formula & space group & theory & result & experimental value \\
\hline
tetragonal zircon BiVO$_{4}$ & - & HSE06 & calculated electronic band gap 3.87 eV & - \\
enargite (Cu$_{3}$AsS$_{4}$) & - & HSE06 & mean atomic volume 18.5 Å³ per atom & volume = 18.27 Å³/atom (diffraction) \\
Sr$_{2}$CuO$_{3}$Cl & P4/nmm & r2SCAN+U+rVV10 & r2SCAN+U BTE 4ph share of heat-carrying phonon scattering at T = 300 K 8.8 %; phonon mean free path at 50% cumulative lattice thermal conductivity at 300 K (BTE, r2SCAN+U) 19.2 nm & - \\
Sm$_{4}$O$_{4}$Se$_{3}$ & Amm2 & r2SCAN, static, by perturbation theory & max. static d$_{eff}$ (all polarizations parallel) 53.26 pm/V; powder average of the second-order non-linear coefficient d at zero frequency 29.86 pm/V & - \\